{"compound": "epsilon-Fe3N", "method": "PBE", "average DOS within approximately ±0.4 eV of the Fermi level [states/eV per atom]": 0.862, "spin polarisation of the electronic states near the Fermi level [%]": -43.59, "largest single-site spin moment (m_max) [Bohr magnetons]": 2.082, "measured": "ordered moment = 2.2 μB (powder, for Fe, 4.2 K, time-of-flight neutron diffraction)"}
{"compound": "cobalt silicide (Co2Si)", "space_group": "Pnma", "system": "In replacing Si, sublattice concentration 1/8", "method": "PBE", "lattice constant a [Å]": 4.935, "cell parameter along the b axis [Å]": 3.766, "lattice parameter c [Å]": 7.135, "average nearest-neighbor distance at the 10-coordinate dopant site [Å]": 2.552, "lattice volume change on a per-atom basis [%]": 4.050}
{"compound": "lithium antimonide (Li3Sb)", "space_group": "Fm-3m", "system": "neutral H at an interstitial site, 32-atom supercell", "method": "PBEsol", "largest displacement magnitude among host-lattice atoms [Å]": 0.420}
{"compound": "niobium hafnium oxide (Nb2HfO6)", "space_group": "P42/mnm", "system": "(001)-oriented surface, film 4.5 angstroms in thickness", "method": "HSE06", "calculated band gap [eV]": 3.0}